First-principles data

r²SCAN gives MgY2Zn2Cd2 (P-1) (P-1 order with 29% unlike pairs) a density of states within about 0.4 eV of the Fermi level of 0.566 states/eV per atom and an energy relative to the C2/m order of 18.07 meV/atom.
GGA-PBEsol predicts that tetragonal Y2Cu4As5 (I4/mmm) (-0.8% [110] uniaxial strain) has a volume of 17.2 Å³/atom.
GGA-PBEsol gives orthorhombic ordered Ga0.5Al0.5Bi (Ama2) a reflectance at 589 nm of 40.22 %, a refractive index at 589 nm of 3.567, an extinction coefficient at 589 nm of 1.734, a refractive index at 193 nm of 0.678 and an extinction coefficient at 193 nm of 1.996.
Experimentally, SiS2 (orthorhombic, Ibam) at ambient pressure has a density of 2.04 g/cm³. HSE06+D3 predicts that CdI2-type SiS2 (P-3m1) (pressurized to 8 GPa) has a lattice constant a of 3.193 Å, a lattice constant c of 5.309 Å, a density of 3.267 g/cm³, a mean distance to the nearest neighbour of 2.255 Å, a shortest distance from S to its first shell of neighbours of 2.255 Å and a longest distance from S to its first shell of neighbours of 2.255 Å.
HSE predicts that Tl2NbSCl5 (I4mm) has a calculated smallest direct gap of 3.074 eV and a hole mass (harmonic mean over directions) of 0.798 m_e.
HSE predicts that orthorhombic MnFePtNi5 (Amm2) (+2% [100] uniaxial strain) has a calculated band gap of 0.00 eV.
GAM gives tetragonal NbTi4Mo5 (P4/mmm) a volume of 16.1 Å³/atom.
As measured, C8H28F10N4O2Ti2 (P21/c) at ambient pressure has a volume of 8.26 Å³/atom (293 K, diffraction). MACE-MPA-0 (machine-learned potential) gives C8H28F10N4O2Ti2 (P21/c) (at 2.5 GPa) (remark: not the ground state) a volume of 8.5 Å³/atom.